We ran revPBE on TaTi [Cmmm] (remark: doubtful: it includes the strain energy of another functional's geometry) and found that its relative total energy (P3m1 phase taken as zero) is -79.55 meV atom⁻¹.

We ran GGA-PBE on ordered Si0.5Sn0.5 [P3m1] (under biaxial strain of -1% in the (11-20) plane) and found that its mean atomic volume is 27.7 Å³/atom.

When CuNb [Pm-3m] is calculated with GGA-PBEsol (remark: doubtful), the D(E) averaged from about 0.2 eV below to about 0.2 eV above EF is 0.646 states/eV per atom.

When La2Pd3Pt3 [P-4m2] is calculated with PW91 (remark: doubtful), the D(E) averaged from about 0.2 eV below to about 0.2 eV above EF is 0.455 states/eV per atom.

We ran PBE+U on Cu2F7NaNi [C2/c] and found that its a is 12.17 angstrom, its b is 7.395 angstrom, its cell parameter along the c axis is 7.105 angstrom and its interaxial angle β in the conventional cell is 121.8 °.

We ran optB88-vdW on CN2Ta2W [Pm] (+3.6% [001] uniaxial strain, lateral dimensions fixed) and found that its calculated energy gap is 0.00 eV.

We ran DFT-LDA on cubic CsPbBr3 [Pm-3m] (at 1.5 GPa) and found that its direction-averaged hole mass mh (harmonic mean) is 0.113 m_0. Measurements on CsPbBr3 (Pnma) at ambient pressure find a hole mass of 0.24 m_e (single crystal, angle-resolved photoelectron spectroscopy).

We ran HSE06 hybrid DFT on Ga2Gd3La3O10 [Fmm2] and found that its max. atomic spin moment ms is 6.859 Bohr magnetons.

We ran SevenNet-0 (machine-learned potential) on bismuth selenide chloride (BiSeCl) [Pnma] (under 4.5 GPa pressure) and found that its mean atomic volume is 26.1 Å³/atom.

When La4O12Si2Zr [R-3] (under biaxial strain of -1.6% in the (0001) plane) is calculated with GGA-PBEsol, the calculated minimum direct band gap is 3.891 eV.

When hexagonal La2O3 [P-3m1] (+2% uniaxial strain along [0001], other dimensions held) is calculated with GGA-PBE, the calculated minimum direct band gap is 3.969 eV. As measured, La2O3 (C-form, Ia-3) has an optical gap of 5.6 eV (film, onset of strong absorption, UV absorption edge).

When SrFe2P2 [I4/mmm] is calculated with GGA-PBE, the D(E) averaged from about 0.2 eV below to about 0.2 eV above EF is 0.487 states/eV per atom.